Computed values

HSE06 hybrid DFT predicts that ilmenite-type ZnSnO3 in R-3 (-2% uniaxial strain along [0001]) has a volume per atom of 11 Å^3/atom.
DFT (PBEsol) gives Hg₃Cu₇ in C2/m, #12 a volume per atom of 14 Å^3/atom.
GFN1-xTB (tight binding) predicts that InB₃N₃P in Imm2, #44 (remark: doubtful: it relaxed to a cell whose proportions differ from the given one's by over 8%) has a volume per atom of 16 Å^3/atom.
rev-vdW-DF2 predicts that GaIn₃N₂Sb₂ in Pm, #6 has a volume per atom of 21 Å^3/atom.
PET-OMat-S (machine-learned potential) gives Li₈Ga in I4/mmm, #139 (remark: doubtful: it relaxed to a cell whose proportions differ from the given one's by over 8%) a volume per atom of 18 Å^3/atom.
PBEsol+SOC predicts that Sc₃UCo₆Ge₂ in P3m1, #156 (biaxially strained by +1% in the (0001) plane) has a volume per atom of 14 Å^3/atom.
DFT (PBEsol) gives Cd5HgS3Te3 in Cm (-0.8% biaxial strain in the (001) plane) a volume per atom of 29 Å^3/atom.
MS-PBEl predicts that Hf₃Pt₂NiAl₃ in P-62m, #189 (under uniaxial strain of +0.8% in the [0001] direction) has a volume per atom of 17 Å^3/atom.
r2SCAN meta-GGA gives Cu₆V₂S₄TeSe₃ in Cm, #8 a volume per atom of 21 Å^3/atom.
DFT (PBEsol) predicts that RbRaF6 in P-3 has a volume per atom of 17 Å^3/atom.
DFT (PBEsol) gives HfZr₄N₅ in I4/mmm, #139 (biaxially strained by +0.75% in the (110) plane) a volume per atom of 12 Å^3/atom.
Measurements on ScNi2 (Fd-3m) find a volume of 13.84 Å³/atom (diffraction). r2SCAN+rVV10 predicts that ScNi2 in Fd-3m has a volume per atom of 13 Å^3/atom.